zinc-blende HgSe (F-43m)
functional: PET-OMAD-S (machine-learned potential)
volume: 28.8 Å³/atom
lab value: volume 28.15 Å³/atom (diffraction)